Simulation summary

At the SevenNet-l3i5 (machine-learned potential) level, Ga2GeSiO7 in Cm shows an energy of formation of -1.99 eV/atom.
According to vdW-DF2, the (010) surface of NiSi in Pmmn (9.8 Å film) has a density of states within about 0.2 eV of the Fermi level of 0.377 states/eV per atom.
At the rev-vdW-DF2 level, AuTlI4 in P21/c shows a mean spacing of the layers of 5.967 Å.
According to r²SCAN, In substituting for Sn in SnGe3 in R3m (25% In) has a lattice constant a of 4.156 Å, a lattice constant c of 20.67 Å, a mean distance from the doped site to its 4 nearest neighbours of 2.588 Å and a change in volume per atom of -0.269 %.
At the r²SCAN level, TaK2SbO6 in P4/mmm shows a lattice constant a of 3.985 Å and a lattice constant c of 7.935 Å.
According to r²SCAN, a Sr_Rb center in bcc rubidium (1 out of 32) has a density of states within about 0.4 eV of the Fermi level of 0.879 states/eV per atom.
At the r2SCAN+D3(BJ) level, the (11-20) surface of Mg2SSe in P3m1 (10.4 Å film) (remark: doubtful: it includes the strain energy of another functional's geometry) shows a surface energy of 0.66 J/m2.
At the PBEsol level, zinc-blende aluminum phosphide in F-43m shows a lattice constant a of 5.467 Å, a density of 2.355 g/cm³, a mean distance to the nearest neighbour of 2.367 Å and a shortest distance between two atoms of 2.367 Å. Measurements on it find a = 5.46 Å (300 K) and a density of 2.4 g/cm³ (cubic, 300 K).
According to PBEsol, Ga substituting for Ge in Ge in P-3m1 (1 in 36) has a substitution energy of 0.06 eV.
According to PBEsol+D3, an O_F center (site 1 of 4) in calcium lead fluoride CaPbF4 in P21/m (6.25% O substitution) has a net spin moment of the cell of 1 μB and a largest spin moment on one atom of 0.442 μB.
At the r²SCAN level, Zr substituting for Sc in MgScSe2I in I-4m2 (1 in 5) shows a net spin moment of the cell of 0.997 μB and a largest spin moment on one atom of 0.590 μB.
According to PBE+D3(BJ), an ordered Mg0.75Zn0.25O(1 1 0) slab in P4/mmm (6.4 Å thin film) has a computed band gap of 2.51 eV.
At the PBE level, the vanadium manganese nitride VMnN in I41md (remark: doubtful) shows a density of states within about 0.2 eV of the Fermi level of 0.566 states/eV per atom, a spin polarisation near the Fermi level of -30.42 % and a largest spin moment on one atom of 1.693 μB.
According to PBEsol, Al3P2As in C222 has a computed widest gap near the Fermi level of 1.218 eV and a computed gap between filled and empty levels of 1.218 eV.
According to PBE, SnSi3Ge4 in Pmm2 has a lattice constant a of 4.064 Å, a lattice constant b of 8.146 Å and a lattice constant c of 5.747 Å.
At the LDA level, ordered PbTe0.75S0.25 in Pm-3m shows an energy of formation of -0.37 eV/atom.
According to r2SCAN+D3(BJ), a 2D sheet of 4H-cadmium iodide (2 monolayers) has an electron affinity of 3.83 eV.
According to PBE, a CdPbSSe(10-10) slab in P63mc (10.7 Å thin film) has an ionization energy of 5.35 eV.
At the PBE0@PBE level, a (110) slab of gallium antimonide (GaSb) (thickness t ≈ 11 Å) shows an electron affinity of 3.50 eV.
According to GFN1-xTB (tight binding), the cobalt nickel platinum silicide Co6NiPtSi8 in R3 has an elastic constant C44 of 63.11 GPa, a highest zone-centre vibration of the computed cell of 394.3 cm⁻¹ and an energy of mixing from Co3PtSi4 and Co3NiSi4 in the R3 structure of -1.871 meV/atom.
At the PBEsol level, ordered ZnS0.8Te0.2 in I-4m2 shows a volume of 20.8 Å³/atom.
At the r²SCAN level, the (0 1 0) facet of cesium peroxide (CsO) in Immm (6.4 Å thin film) shows an ionization energy of 2.37 eV.
According to PET-OMat-S+D3(BJ) (machine-learned potential), FeGa3 in P42/mnm has a volume of 15.6 Å³/atom. In experiments on FeGa3 (P42/mnm), the volume is 16.07 Å³/atom (diffraction).
At the PBEsol level, a (11-20) slab of hafnium selenide HfSe (thickness t ≈ 9 Å) shows a density of states within about 0.2 eV of the Fermi level of 0.634 states/eV per atom.
At the LDA level, a Ti3CN2(0 0 1) slab in I4/mmm (19.1 Å thin film) (remark: doubtful: it includes the strain energy of another functional's geometry) shows a surface energy of 1.58 J/m2.
According to r2SCAN+D3(BJ), a Cl_Se center (site 2 of 5) in Sn2Hf2S3Se5 in Pm (1 out of 10) (remark: doubtful) has a net spin moment of the cell of 0.483 μB and a largest spin moment on one atom of 0.086 μB.
At the r²SCAN level, TaLaN2O in Fmmm shows a lattice constant a of 7.916 Å, a lattice constant b of 8.031 Å and a lattice constant c of 8.273 Å.
According to r²SCAN, the (110) surface of MnNiAs in F-43m (10.0 Å film) (remark: doubtful: the average over energy may be far from the value at the Fermi level itself, and can even change the other way) has a spin polarisation near the Fermi level of 48.88 %.
According to AM05, a wurtzite aluminum antimonide(10-10) slab (7.5 Å thin film) has an electron affinity of 3.62 eV. In experiments on AlSb (zincblende, F-43m), the electron affinity is 3.64 eV (298 K).
According to optB88-vdW, Zr6C2PN in R3 has a volume of 16.5 Å³/atom.
At the r2SCAN+rVV10 level, an intermetallic Mg3Au(0001) slab in P63/mmc (4.3 Å thin film) shows a work function of 2.95 eV.
According to PBEsol, a neutral Hf vacancy in Hf2TaC3 in P-3m1 (24-atom cell, from the pure elements) has a defect formation energy of 8.19 eV.